First-principles data

compound & symmetry & system & functional & volume per atom [Å³ per atom] & measured \\
\hline
KLuAg$_{8}$Sb$_{4}$ & No. 12 & at 3 GPa & PET-OMAD-S (machine-learned potential) & 20 & - \\
Ti$_{2}$TaWN$_{4}$ & No. 156 & -1.5% biaxial strain in the (0001) plane & PBEsol & 10 & - \\
SiC & P63/mmc & - & PET-OMat-S+D3(BJ) (machine-learned potential) & 15 & SiC (R3m): volume = 10.34 Å³/atom (diffraction) \\
rutile (TiO$_{2}$) & - & +3.6% biaxial strain in the (001) plane & PBEsol & 11 & unstrained TiO2 (P42/mnm): volume = 10.40 Å³/atom (diffraction) \\
SnCO$_{4}$ & No. 82 & - & r2SCAN & 12 & - \\
C15 HfW$_{2}$ & - & - & r2SCAN & 18 & volume = 18.16 Å³/atom (diffraction) \\
gamma-MoC & P-6m2 & - & PBE & 10 & - \\
C$_{5}$Si$_{7}$ & No. 156 & at 6 GPa & GFN1-xTB (tight binding) & 12 & - \\
SnGeSSe3 & P3m1 & +1% uniaxial strain along [1-100] & PBE+D3(BJ) & 23 & - \\
hexagonal La$_{2}$O$_{3}$ & No. 164 & +0.75% uniaxial strain along [1-100] & MACE-MPA-0 (machine-learned potential) & 17 & unstrained La2O3 (Ia-3): volume = 18.62 Å³/atom (diffraction) \\
layered LiCoO2 & R-3m & -1.5% biaxial strain in the (11-20) plane & BLYP & 8 & unstrained LiCoO2 (R-3m): volume = 8.04 Å³/atom (298 K, diffraction) \\
Hg$_{2}$Zn$_{2}$SeTe$_{3}$ & No. 6 & -2% biaxial strain in the (001) plane & Stillinger-Weber (force field) & 29 & - \\
CrSO$_{6}$ & No. 139 & at 7.5 GPa & PBEsol & 10 & - \\
LiAg3 & I4/mmm & +1.5% biaxial strain in the (001) plane & SevenNet-0 (machine-learned potential) & 17 & - \\
KLaSn$_{2}$O$_{6}$ & No. 123 & +0.8% biaxial strain in the (001) plane & MACE-MPA-0 (machine-learned potential) & 14 & - \\
Ga$_{3}$AlP$_{2}$As$_{2}$ & No. 24 & - & GFN1-xTB (tight binding) & 23 & - \\